ordered Mg0.5Zn0.5SiN2 (space group Pc) was studied in DFT-PBEsol, where its mass density equals 4.010 g cm⁻³, its nearest-neighbor distance averaged over all atoms equals 1.820 Å, its lattice parameter a equals 5.013 Å, its unit-cell edge length b equals 5.254 Å, its c lattice constant equals 8.082 Å and its β angle of the conventional unit cell equals 128.2 degrees. Within DFT-PBEsol, ordered Hf0.25Zr0.75O2 (space group P1) is found to have a mass density of 7.202 g cm⁻³, a nearest-neighbor distance averaged over all atoms of 2.064 Å, a lattice parameter a of 5.040 Å, a unit-cell edge length b of 5.061 Å, a c lattice constant of 5.244 Å and an average bond length from Hf to its 7 closest atoms of 2.135 Å. Within PBE+D3(BJ), ordered MgBr1.5Cl0.5 (space group Cm) is found to have a mass density of 3.534 g cm⁻³, a nearest-neighbor distance averaged over all atoms of 2.594 Å, a lattice parameter a of 13.99 Å, a unit-cell edge length b of 3.768 Å, a c lattice constant of 6.516 Å and a β angle of the conventional unit cell of 117.7 degrees. Within DFT-PBE, ordered Zr0.5Ti0.5B2 (space group Immm) is found to have a mass density of 5.314 g cm⁻³, a nearest-neighbor distance averaged over all atoms of 2.014 Å, a lattice parameter a of 3.107 Å, a unit-cell edge length b of 5.378 Å, a c lattice constant of 6.821 Å and an average bond length from Ti to its 12 closest atoms of 2.471 Å. ordered NaAgSe0.25S0.25Te0.5 (space group I4mm) was studied in DFT-PBEsol, where its mass density equals 5.468 g cm⁻³, its nearest-neighbor distance averaged over all atoms equals 2.830 Å, its lattice parameter a equals 6.098 Å, its c lattice constant equals 14.53 Å, its average bond length from Se to its 9 closest atoms equals 2.938 Å and its average bond length from S to its 9 closest atoms equals 2.899 Å. SnSi4Ge4C (space group Cm) was studied in DFT-PBE, where its mass density equals 4.384 g cm⁻³, its nearest-neighbor distance averaged over all atoms equals 2.248 Å, its lattice parameter a equals 12.66 Å, its unit-cell edge length b equals 3.846 Å, its c lattice constant equals 9.465 Å and its β angle of the conventional unit cell equals 118.7 degrees. Within DFT-PBEsol, V2TiC3 (space group Immm) is found to have a mass density of 5.657 g cm⁻³, a nearest-neighbor distance averaged over all atoms of 2.076 Å, a lattice parameter a of 2.950 Å, a unit-cell edge length b of 4.180 Å, a c lattice constant of 8.847 Å and an average bond length from Ti to its 6 closest atoms of 2.103 Å. ordered Al0.125In0.125Ga0.75N (space group Cm) was studied in DFT (r2SCAN), where its mass density equals 5.923 g cm⁻³, its nearest-neighbor distance averaged over all atoms equals 1.943 Å, its lattice parameter a equals 11.89 Å, its unit-cell edge length b equals 3.216 Å, its c lattice constant equals 11.16 Å and its β angle of the conventional unit cell equals 118.0 degrees. Within PBE+D3(BJ), Zr2Br5Cl3 (space group P1) is found to have a mass density of 3.710 g cm⁻³, a nearest-neighbor distance averaged over all atoms of 2.490 Å, a lattice parameter a of 6.368 Å, a unit-cell edge length b of 6.500 Å, a c lattice constant of 7.764 Å and a mean nearest-neighbor distance dNN(Cl) of 2.448 Å. Ge2SnN4 (space group I-42d) was studied in DFT-PBE, where its mass density equals 5.923 g cm⁻³, its nearest-neighbor distance averaged over all atoms equals 1.904 Å, its lattice parameter a equals 7.091 Å, its c lattice constant equals 7.136 Å and its average bond length from Sn to its 4 closest atoms equals 2.053 Å. ordered TaTe0.5SeS0.5 (space group P3m1) was studied in PBE+D3(BJ), where its mass density equals 8.756 g cm⁻³, its nearest-neighbor distance averaged over all atoms equals 2.587 Å, its lattice parameter a equals 3.455 Å, its c lattice constant equals 12.46 Å, its average bond length from Se to its 3 closest atoms equals 2.595 Å and its average bond length from Te to its 3 closest atoms equals 2.783 Å. Within DFT-PBE, chalcopyrite ZnGeAs2 is found to have a mass density of 5.092 g cm⁻³, a nearest-neighbor distance averaged over all atoms of 2.479 Å, a lattice parameter a of 5.749 Å, a c lattice constant of 11.36 Å and an average bond length from As to its 4 closest atoms of 2.479 Å. Experimentally, it has a density of 5.26 g/cm³ (298 K, pycnometry) and a = 5.671, c = 11.153 Å (experimental value quoted from earlier work).